Computed values

the cation-first ZnSe/Ga3InAs4 interface with Ga3InAs4 under +0% strain was studied in VASP (PBE) (remark: positive if it keeps its carrier in the second material), where its valence-band discontinuity ΔEV equals 0.914 eV and its conduction-band offset ΔEc equals 0.125 eV.

Within the study of a defect (r2SCAN+rVV10, against HSE06's band edges), the H_i defect in Rb2PdAs2 (space group Cmcm, No. 63) is found to have a ΔEf of the defect at midgap under optimal growth conditions for its formation of 1.40 eV.

MgInAlO4 (space group Imma, No. 74) was studied in r2SCAN+rVV10, where its crystallographic density Dx equals 5.08 g/cm3, its energy relative to competing phases equals 44 meV per atom and its E_coh equals 5.52 eV/atom.

Within DFT (LDA), interstitial H in V3Cu11Sb2 (space group P4mm) is found to have a H binding energy (one added atom) of 0.80 eV, a ΔV_rel(H_i) of 1.4 Å^3 and a change in total magnetization of the cell upon insertion of one H atom of 0.00 μ_B.

Within DFT-r2SCAN, Hg2Zr5N4 (space group R-3m, No. 166) is found to have a crystallographic density Dx of 9.33 g/cm3, an E_coh of 5.86 eV/atom and a density of states at the Fermi level of 0.418 per eV per atom.

Na2PbZnO4 (space group I-4, No. 82) was studied in r2SCAN+rVV10, where its formation energy per atom equals -1.44 eV/atom.

Within r2SCAN+rVV10, HfSeS (space group I4/m) is found to have a formation energy per atom of -1.60 eV/atom.

Within r2SCAN+rVV10, CsCo2Sb2 (space group I4/mmm, No. 139) (no spin) is found to have a crystallographic density Dx of 6.55 g/cm3, an E_coh of 3.36 eV/atom and a density of states at the Fermi level of 0.343 per eV per atom.

Li2SrO2 (space group P-3m1, No. 164) was studied in DFT-r2SCAN, where its formation energy per atom equals -2.33 eV/atom.

Within r2SCAN+U, scaled to measurement, Ca(H2PO2)2 (space group C2/c, No. 15) is found to have a Mn²⁺ luminescence energy from r2SCAN+U of 2.08 eV.

Ca3(CN2)S2 (space group C2/m, No. 12) was studied in a hybrid's calculation of manganese's light (HSE06 ΔSCF on r2SCAN+U's structure, scaled to measurement), where its Mn²⁺ emission energy equals 2.03 eV.

hBN with C on B(0,0) B(0,1) B(0,2) B(1,2) N(-1,-1) N(0,-1) N(0,0) N(0,1) was studied in ΔSCF with r2SCAN, where its triplet energy ET equals 0.645 eV.

Cs3Sc2Br9 (space group P63/mmc) was studied in r2SCAN+rVV10, where its formation energy per atom equals -2.08 eV/atom.

the Al/Si(110) interface with an interlayer of 1 atomic layers of ZnS was studied in our DFT code (PBE), where its ΦBn equals 0.932 eV, its work per unit area to separate the interface into two free surfaces equals 1.27 J/m2 and its Schottky pinning parameter S equals 0.16.

Al3Li with 3.2% Be for Al was studied in VASP (PBEsol), unrelaxed, where its glide-plane antiphase boundary energy γ_APB equals 130 mJ/m², its APB energy on the cross-slip plane equals 135 mJ/m² and its lattice parameter change on solute addition equals -0.496 %.

Si_(1−x)Ge_x (x = 20%) doped with 10^19.5 cm⁻³ Ga and grown at 600 °C was studied in our DFT code (r2SCAN) (remark: an upper limit), where its log10 of the compensating charge density in cm⁻³ equals 12.

TlAcTe2 (space group Fm-3m) was studied in r2SCAN+rVV10, where its formation energy per atom equals -1.27 eV/atom.

Na8HgCd3Cl16 (space group Pm) was studied in DFT-r2SCAN, where its calculated energy band gap equals 2.24 eV.

HgZnO2 (space group P6_3/mmc, No. 194) was studied in r2SCAN+rVV10, where its formation energy per atom equals -1.01 eV/atom.

HfO2: polar orthorhombic HfO2 with 1 N, 1 Ti and 1 H added, and 1 Hf and 2 O removed, in charge state +2, structure 9bd832 was studied in our DFT code (PBEsol), where its energy relative to the starting structure equals -0.68 eV.

Within DFT-r2SCAN, Nd8HgS9F8 (space group I4/mmm, No. 139) is found to have a formation energy per atom of -3.08 eV/atom.

Within VASP (PBEsol), GaAs co-doped with 10^20.3 cm⁻³ Be and 10^18.2 cm⁻³ Te and grown at 600 °C with an anion share of 0.55 (remark: in holes, at the solubility limit) is found to have a log10 of the doping limit in cm⁻³ of 20.54.

K2SnBr6 (space group P4/mnc) was studied in r2SCAN+rVV10, where its magnetization M equals 0.00 μB/atom.

Within DFT-r2SCAN, BaScCu8 (space group P6/mmm, No. 191) is found to have a magnetization M of 0.00 μB/atom.

Within DFT-PBE, Pt2Cu (space group I4/mmm, No. 139) is found to have a formation energy per atom of -0.09 eV/atom.

NbSe2Cl2 (space group C2/m, No. 12) was studied in HSE06+D3, where its average volume per atom equals 22.0 A^3/atom. In experiments on NbSe2Cl2 (P-1), the volume is 23.68 Å³/atom (diffraction).

La2ScMg (space group Fm-3m, No. 225) was studied in DFT-PBE, where its average volume per atom equals 30.9 A^3/atom.

Within r2SCAN+rVV10, the (100) surface of LiCe2Os (space group Fm-3m, No. 225) is found to have a surface energy of 0.89 J/m2.

Within DFT-r2SCAN, tetragonal Ba2YCu3O6 is found to have an average volume per atom of 14.7 A^3/atom. Measurements on it find a volume of 14.75 Å³/atom (diffraction).

Within DFT-r2SCAN, the (010) surface of CsLaSnH (space group Cmcm, No. 63) is found to have a work function φ of 1.76 eV.

GaAs doped to 10^20.7 cm⁻³ with zinc, grown at 1000 °C in 10^−1 bar of hydrogen with the anion chemical potential a fraction 0.69 of the way from the anion-poor to the anion-rich limit, and subsequently annealed at 550 °C was studied in our DFT code (r2SCAN), where its log10 of the p-type carrier density in 1/cm³ equals 20.70, its acceptor ionisation energy equals 0.0222 eV and its dopant chemical potential relative to saturation equals -0.100 eV.

CaAl2Si2-type BaMg2As2 was studied in a search for surface states (r2SCAN), where its calculated energy range of the band gap covered by surface states equals 0.00 eV, its calculated extent of occupied surface states into the band gap equals 0.00 eV and its calculated intrusion of empty surface bands into the bulk gap equals 0.00 eV.